Computed values

Within r²SCAN, TlSbO2 in Pbcm is found to have a total magnetic moment per atom of 0.00 μB/atom.
TaNbRe2 in Fm-3m was studied in r2SCAN, from the optical spectrum, where its plasma frequency of the Drude term equals 5.02 eV.
Within Boltzmann equation in r2SCAN, monoclinic Cu₂SiTe₃ in Cc, #9 (temperature: 300) is found to have a direction-averaged lattice contribution to the thermal conductivity at room temperature from Boltzmann transport theory at the r2SCAN level of 6.16 W/(m K), a smallest principal value of the lattice thermal conductivity tensor at room temperature from the Boltzmann transport equation with r²SCAN of 6.04 W/(m K), a max-to-min anisotropy ratio of the phonon thermal conductivity at room temperature from r²SCAN BTE calculations of 1.05 and a ⟨Γ/ω⟩ (phonon BTE, r2SCAN, 300 K) of 1.32 %.
Nb5Ga2Si in I4/mcm was studied in PBEsol, where its formation enthalpy equals -0.47 eV per atom.
orthorhombic NiPd₄O₅ in Ama2, #40 (temperature: 300) was studied in Boltzmann equation in PET-OMat, on a structure that the potential relaxed and DFT didn't, where its average lattice thermal conductivity at room temperature from the Boltzmann transport equation with a machine-learned potential equals 40.11 W/(m K), its largest principal value of the lattice thermal conductivity tensor at room temperature (machine learning interatomic potential, phonon BTE) equals 45.81 W/(m K), its min. principal κ_L (300 K, BTE, MLIP) equals 33.59 W/(m K), its highest-to-lowest directional ratio of lattice thermal conductivity κ_l at room temperature obtained by solving the BTE with a machine learning potential (MLP) equals 1.36, its directionally averaged lattice thermal conductivity κ_L of the isotopically pure crystal at room temperature from the phonon BTE with an ML potential equals 44.10 W/(m K) and its mean ratio of phonon linewidth to phonon frequency at room temperature from the Boltzmann equation with MLIP force constants equals 0.51 %.
Within r²SCAN, the (111) surface of half-Heusler LuNiBi in F-43m (no spin) (remark: may be polar) is found to have a surface energy σ of 1.49 J m⁻².
triclinic La₄Ni₂ZrTiO₁₂ in P-1, #2 was studied in r2SCAN+U, where its D_calc equals 6.56 g/cm3 and its energy relative to competing phases equals 19 meV per atom.
orthorhombic KTlS in Pnma, #62 was studied in PBEsol, where its formation enthalpy equals -0.72 eV per atom.
Experiment gives PbTe (Fm-3m) a thermal conductivity of 2.5 W/(m K) (300 K). rock-salt PbTe in Fm-3m was studied in r2SCAN+rVV10, where its lattice thermal conductivity along the a axis at room temperature from the Boltzmann transport equation with r2SCAN equals 1.77 W/(m K), its κ_lat,b (300 K, BTE, r2SCAN) equals 1.77 W/(m K), its κ_L along c at room temperature (r2SCAN-BTE) equals 1.77 W/(m K), its phonon mean free path at which the normalized cumulative κ_L reaches 0.5 (BTE with r2SCAN, T = 300 K) equals 4.8 nm, its average lattice thermal conductivity κ_L at room temperature without isotope scattering (Boltzmann transport equation, r2SCAN) equals 1.78 W/(m K) and its 4ph scattering rate Γ_4ph normalised by the total rate for heat-carrying modes at room temperature (BTE with r2SCAN force constants) equals 20.0 %.
tetragonal YB₂C₂ in P4/mbm, #127 was studied in r²SCAN, where its r2SCAN resistivity of a square wire of width 8 nm at room temperature equals 34.7 micro-ohm cm.
Experiment gives CaSO4 (Cmcm) a volume of 12.73 Å³/atom (diffraction). Within r2SCAN+rVV10, barite-type CaSO₄ is found to have an average volume per atom of 11.5 Å³ per atom.
Within r2SCAN+rVV10, the (310) surface of CaCu2Sn2Te4 in I-4m2 is found to have a surface energy σ of 0.45 J m⁻².
triclinic Gd₅Ti₂TaO₁₄ in P1, #1 was studied in r2SCAN, with HSE06's ε∞, where its static k value equals 49.7.
tetragonal TaRe₄Al₄ in I4/mmm, #139 was studied in a learned potential, Reuss's bound at 300 K, on a structure that the potential relaxed and DFT didn't, where its bulk modulus in the Reuss approximation at room temperature computed with a machine-learned force field equals 218.1 GPa.
cubic NbMo₂Al in Fm-3m, #225 was studied in r2SCAN, from the optical spectrum, where its plasma frequency of the Drude term equals 5.40 eV.
Within Boltzmann equation in r2SCAN, orthorhombic CsSnBi in C222₁, #20 (temperature: 300) is found to have a direction-averaged lattice contribution to the thermal conductivity at room temperature from Boltzmann transport theory at the r2SCAN level of 0.26 W/(m K), a smallest principal value of the lattice thermal conductivity tensor at room temperature from the Boltzmann transport equation with r²SCAN of 0.25 W/(m K), a max-to-min anisotropy ratio of the phonon thermal conductivity at room temperature from r²SCAN BTE calculations of 1.05, a ⟨Γ/ω⟩ (phonon BTE, r2SCAN, 300 K) of 3.70 % and a ratio of coherence conductivity κ_c to total lattice thermal conductivity κ_L at room temperature (BTE with the r2SCAN functional) of 12.32 %.
Within r2SCAN+U, cubic CdMnFe₄O₈ in F-43m, #216 is found to have a maximum on-site magnetic moment of 4.01 μ_B, a spontaneous magnetization of 1.08 T and an energy of the lowest non-ferromagnetic order relative to the ferromagnetic state of -90 meV per magnetic atom.
tetragonal Fe₂CoPt in P4/mmm, #123 was studied in r²SCAN, where its D_calc equals 11.96 g/cm3, its energy relative to competing phases equals 62 meV per atom, its atomization energy per atom equals 5.15 eV per atom and its N(E_F) equals 0.46 per eV per atom.
Within r²SCAN, orthorhombic Dy₄MgAl₃B₁₆(101) in Pmm2, #25 is found to have a surface energy σ of 2.27 J m⁻².
Within HSE06, monoclinic BaB₆O₁₀ in P2₁, #4 is found to have a calculated smallest valence-to-conduction band separation at the same k-point of 8.81 eV.
monoclinic TiAl₅ in P2/m, #10 was studied in r²SCAN, where its average volume per atom equals 15.9 Å³ per atom.
cubic ordered Hg₀.₅Cd₀.₅Te(100) in F-43m, #216 was studied in r2SCAN+rVV10, where its surface energy σ equals 0.34 J m⁻².
CaZn2Al2 in I4/mmm was studied in r²SCAN, where its ρ(300 K) equals 8.6 micro-ohm cm.
Within r²SCAN, LiAg3In4Te8 in P-4 is found to have an average volume per atom of 33.9 Å³ per atom.